Compound, Symmetry, System, Theory, Unit-cell edge length a [Å], Unit cell dimension b [Å], c-axis length [Å], ρ [g cm⁻³], Mean nearest-neighbour (NN) spacing [Å], Smallest first-neighbour distance of silver [Å], observed
AgTeTl, Pnma, (001)-plane biaxial strain: +1.6%, DFT-PBE, 8.903, 5.013, 7.876, 8.312, 3.021, 2.834, "AgTeTl (Pnma): a = 8.754, b = 4.854, c = 7.75 Å (diffraction, on the paper's own axes)"